Simulation summary

BEEF-vdW run on Fe2Pt2Ni3 intermetallic (Cmmm), uniaxially strained by -0.5% along [100] finished: calculated band-gap energy = 0.00 eV
r2SCAN run on K3RbPbP2 (potassium rubidium lead phosphide) (R3m) finished: average volume per atom = 39.5 A^3/atom
r2SCAN run on Ni2Au3CuSn6 (P-31m) finished: formation enthalpy = -0.17 eV per atom
PBEsol run on InGa5Al2P2As6 (Fmm2), ε_biax = -4.5% in the (001) plane, all other strains zero finished: calculated band-gap energy = 0.84 eV
vdW-DF-cx run on CsPdO6Br (P312), +2.25% biaxial strain in the (11-20) plane finished: total energy per atom referenced to zero strain = 4.606 meV per atom, half-trace of the in-plane stress tensor (compression negative) = 2.056 GPa
PBEsol run on Sc3InAl2N6 (scandium indium aluminum nitride) (Amm2), uniaxially strained by +1.2% along [010] finished: total energy per atom referenced to zero strain = 1.218 meV per atom, uniaxial tensile stress (negative in compression) = 3.374 GPa
HSE06 run on SnReS4 (C2/m), at 4 GPa finished: calculated band-gap energy = 0.00 eV
r2SCAN run on Ti6MnCo intermetallic (I4/mmm) finished: average volume per atom = 15.0 A^3/atom
LDA run on Ca2Co3As4 (calcium cobalt arsenide) (P4mm) finished: formation enthalpy = -0.72 eV per atom
PBEsol run on In8Ge3 (C2/m), +1.2% biaxial strain in the (001) plane finished: cell length a = 10.01 Å, b = 4.765 Å, lattice parameter c = 11.42 Å, calculated density = 7.191 g/cm3, avg. NN distance rNN = 3.072 Å, distance from indium to the closest atom in its first coordination shell = 3.108 Å
rSCAN run on Na2CdBr4 (Cmmm), -2.25% uniaxial strain along [001] finished: electron band mass = 0.38 m_0
PET-OMat-S (machine-learned potential) run on Cu2Sn3Pb intermetallic (Pn-3m) finished: average volume per atom = 23.5 A^3/atom
r2SCAN run on NiCu9 (Cm), -3% uniaxial strain along [001] finished: average volume per atom = 11.3 A^3/atom
PET-OMat-S (machine-learned potential) run on Co2Pt3Ni3 intermetallic (Pm) finished: minimum optical phonon frequency ω_min at the Γ point (imaginary modes negative) = 94.98 cm-1
HSE06 run on Al2CS (I-42d) finished: average volume per atom = 15.2 A^3/atom
rev-vdW-DF2 run on Pt5SSe8Te (P3m1), (0001) biaxial strain, ε = -1% finished: total energy per atom referenced to zero strain = 1.944 meV per atom, half-trace of the in-plane stress tensor (compression negative) = -1.626 GPa
r²SCAN+D3(BJ)-ATM run on Pd2AlSn intermetallic (P21/c), uniaxially strained by -2.4% along [001], zero transverse strain finished: calculated band-gap energy = 0.00 eV
LDA (VWN) run on Al4W5 intermetallic (P-3m1) finished: density of states N(E) averaged over approximately EF ± 0.2 eV = 0.785 states/eV per atom
r2SCAN run on Rb2SnPbAsBi (P3m1), P3m1 ordering, 50% unlike pairs finished: average volume per atom = 38.3 A^3/atom
LDA run on ZnAsP (P3m1) finished: average volume per atom = 16.8 A^3/atom
r2SCAN run on TiCoNiCu intermetallic (Pmmm) finished: average volume per atom = 11.6 A^3/atom
r2SCAN run on EuGe2-type barium disilicide, uniaxially strained by +1.6% along [11-20] finished: cell length a = 4.054 Å, lattice parameter c = 5.358 Å, calculated density = 4.170 g/cm3, avg. NN distance rNN = 2.729 Å, distance from silicon to the closest atom in its first coordination shell = 2.437 Å, longest Si bond length in the first coordination shell = 2.456 Å; vs lab value: BaSi2 (high-pressure form, EuGe2 type, P-3m1): density = 4.26 g/cm³; unstrained BaSi2 (P-3m1): a = 4.065, c = 5.347 Å (polycrystal, powder XRD)
HSE06 run on Fe3RhSi4 (iron rhodium silicide) (R3) finished: calculated band-gap energy = 0.00 eV
PET-MAD-S 1.6 (machine-learned potential) run on WAlSe4 (tungsten aluminum selenide) (C2/m) finished: minimum optical phonon frequency ω_min at the Γ point (imaginary modes negative) = 54.23 cm-1
r²SCAN+rVV10 run on Cs2CoSeSF (Cm), -1% uniaxial strain along [11-20] (remark: doubtful) finished: electron band mass = 0.88 m_0
LDA run on ZrMo2SnTe8 (zirconium molybdenum tin telluride) (P2/m), 4 GPa finished: density of states N(E) averaged over approximately EF ± 0.4 eV = 0.650 states/eV per atom
LDA run on Ni8N (Fm-3m) finished: total magnetic moment per atom = 0.23 μ_B/atom
HSE06+D3 run on C5H8NO3PS (P21/c) finished: calculated minimum vertical band gap = 3.634 eV
rVV10 run on C6Cl2N2S4 (P21/c), ε_biax = +2.4% in the (001) plane, all other strains zero finished: electron band mass = 1.59 m_0
r²SCAN+D3(BJ) run on IrSi4O10 (P4/ncc) finished: average volume per atom = 13.7 A^3/atom
PET-OMat-S (machine-learned potential) run on Ba2CdGe2O7 (P-421m) finished: average volume per atom = 18.0 A^3/atom
LDA run on C28H12F4N4O2S2 (P-1), at 2 GPa (remark: doubtful: the gap is so narrow that the bands may be inverted) finished: electron band mass = 1.50 m_0